Simulation summary

NbTa₂Te₄ (Pm) by PET-OMat-S (machine-learned potential) => bulk modulus 59 GPa
plutonium(III) oxysulfide (Pu₂O₂S) (P3̄m1), (112̄0) surface plane, 7.6 Å film by PBEsol (remark: doubtful) => work function 2.90 eV
TeO3 (P6322), V substituting for Te, 1 in 12 by HSE06 => calculated widest gap near the Fermi level 1.135 eV, calculated gap between filled and empty levels 0.478 eV, net spin moment of the cell 1 μB, largest spin moment on one atom 0.214 μB; vs lab value: undoped TeO3 (R-3c): optical gap 3.1 eV (at an unstated temperature, by diffuse reflectance)
Cu₂Pd₅Ti (100) (I4/mmm), 5.9 Å film by PBEsol => work function 4.87 eV
Li2MgCd3Sc2Te8 (C2) by PET-OMat-S (machine-learned potential) => transverse speed of sound in a polycrystal 1.258 km/s, elastic Debye temperature 129.4 K
PdTa₈ (100) (I4/mmm), 14.4 Å film by HSE06 => work function 3.84 eV
GaLa₃O (Pm3̄m), point defect Cl_O, 1 in 8 by PBEsol => substitution energy 4.20 eV
Al₃Ti₆C₂N (P6₃22) by PBEsol => volume 13.4 Å³ per atom